Calculated properties

When ordered Ge0.25Si0.75O2 (C2/m) is calculated with PBE0, the theoretical widest gap near the Fermi level is 6.723 eV and the theoretical gap between filled and empty levels is 6.723 eV.

When a neutral Ge monovacancy (site 3 of 3) in ordered Ge0.25Si0.75 (Pm) (24-atom cell) is calculated with GFN1-xTB (tight binding) (remark: doubtful: the cells may differ in a second way, such as a distortion that only some of them made, so their differences needn't come from the stated change), the theoretical widest gap near the Fermi level is 0.336 eV and the theoretical gap between filled and empty levels is 0.336 eV.

We ran HSE06@PBE on BaC2N2S2 (C2/c) and found that its theoretical widest gap near the Fermi level is 5.099 eV and its theoretical gap between filled and empty levels is 5.099 eV.

When N substituting for O (site 5 of 5) in SiO2 (C2) (4.17% N) is calculated with DFT (PBEsol), the theoretical widest gap near the Fermi level is 4.134 eV and the theoretical gap between filled and empty levels is 0.642 eV. As measured, undoped SiO2 (amorphous, fused silica) has a band gap of 9.0 eV (298 K).

We ran DFT (PBEsol) on a neutral F interstitial in CaF2 (Fm-3m) (24-atom cell) and found that its theoretical widest gap near the Fermi level is 7.172 eV and its theoretical gap between filled and empty levels is 0.000 eV. Experiment gives undoped CaF2 (Fm-3m) a band gap of 11.8 eV.

When orthorhombic ZnSiN2 (Pna21) is calculated with r2SCAN+rVV10, the theoretical widest gap near the Fermi level is 3.912 eV and the theoretical gap between filled and empty levels is 3.912 eV.

When KTaO3 (Pm-3m) is calculated with HSE06 hybrid DFT, the theoretical widest gap near the Fermi level is 3.503 eV and the theoretical gap between filled and empty levels is 3.503 eV. When it is measured, the band gap is 3.6 eV (perovskite).

We ran PBE+D3(BJ) on a Zn-on-Ag substitution in AuAgF4 (I4/mcm) (1 in 4) and found that its theoretical widest gap near the Fermi level is 0.675 eV and its theoretical gap between filled and empty levels is 0.000 eV.

We ran r2SCAN meta-GGA on a Se-on-Cl substitution in ordered KCl0.5Br0.5 (R-3m) (1 in 7) and found that its theoretical widest gap near the Fermi level is 3.227 eV and its theoretical gap between filled and empty levels is 0.865 eV.

When a neutral Zn monovacancy (next to 2 Se and 2 Te) in Zn3SeTe2 (I-4m2) (30-atom cell) is calculated with PBE+D3(BJ), the theoretical widest gap near the Fermi level is 1.189 eV and the theoretical gap between filled and empty levels is 0.000 eV.

When 3C-GaP is calculated with HSE06@PBE, the theoretical widest gap near the Fermi level is 2.227 eV and the theoretical gap between filled and empty levels is 2.227 eV. Measurements on it find a band gap of 2.24 eV (300 K).

We ran HSE06 hybrid DFT on rutile CoF2 (under -1.6% of biaxial strain in the (001) plane) and found that its theoretical widest gap near the Fermi level is 4.854 eV, its theoretical gap between filled and empty levels is 4.854 eV and its largest spin moment on one atom is 2.624 μB. When unstrained CoF2 (P42/mnm) is measured, the ordered moment is 2.57 μB (for Co, at a low temperature).

When a neutral Si-on-Sn antisite (4-fold site) in Sn2GeSiO8 (I-4) (24-atom cell) is calculated with PBE0@PBE, the theoretical widest gap near the Fermi level is 3.763 eV and the theoretical gap between filled and empty levels is 3.763 eV.

We ran DFT-LDA on NbTaMgO6 (P4_2nm) and found that its theoretical widest gap near the Fermi level is 2.395 eV and its theoretical gap between filled and empty levels is 2.395 eV.

We ran DFT (PBEsol) on a two-dimensional (2D) nanosheet of ordered InSe0.5S0.5 and found that its theoretical widest gap near the Fermi level is 1.742 eV and its theoretical gap between filled and empty levels is 1.742 eV.

When RbSn2AsBr2 (P-6m2) is calculated with PW91, the theoretical widest gap near the Fermi level is 0.207 eV.

We ran HSEsol on a neutral Se-on-Te antisite in ordered MoS0.5SeTe0.5 (P3m1) (24-atom cell) and found that its theoretical widest gap near the Fermi level is 0.885 eV and its theoretical gap between filled and empty levels is 0.885 eV.

When ordered In0.8Ga0.2As0.4Sb0.6 (Cm) is calculated with PBE0 (remark: doubtful), the theoretical widest gap near the Fermi level is 0.832 eV and the theoretical gap between filled and empty levels is 0.832 eV.

When Na3SbO4 (P-43n) is calculated with DFT (PBEsol), the theoretical widest gap near the Fermi level is 2.268 eV and the theoretical gap between filled and empty levels is 2.268 eV.

When vacancy-ordered double perovskite Rb2TiCl6 (Fm-3m) is calculated with HSE06 hybrid DFT, the theoretical widest gap near the Fermi level is 3.491 eV and the theoretical gap between filled and empty levels is 3.491 eV.

When ordered In0.5Al0.5P0.5As0.5 (P3m1) is calculated with r2SCAN meta-GGA, the theoretical widest gap near the Fermi level is 1.178 eV and the theoretical gap between filled and empty levels is 1.178 eV.

When Co substituting for Mn in LiMnPO4 (I-4) (1 in 5) is calculated with vdW-DF-cx, the theoretical widest gap near the Fermi level is 1.083 eV and the theoretical gap between filled and empty levels is 1.083 eV.

When a neutral Zn monovacancy (site 3 of 4) in ordered Mg0.2Zn0.8O (Cm) (30-atom cell) is calculated with LAK, the theoretical widest gap near the Fermi level is 1.955 eV and the theoretical gap between filled and empty levels is 0.000 eV. In the lab, Mg0.2Zn0.8O (alloy, wurtzite, P63mc) shows an optical gap of 3.75 eV (film, 300 K, nominal composition, Mg fraction 0.1725 by EDX, Tauc plot of absorption).

When a Zn-on-Ga substitution in wurtzite GaN (5.56% Zn) is calculated with DFT (PBE), the theoretical widest gap near the Fermi level is 1.607 eV and the theoretical gap between filled and empty levels is 0.000 eV. Experiment gives undoped GaN (hexagonal, P63mc) a band gap of 3.4 eV.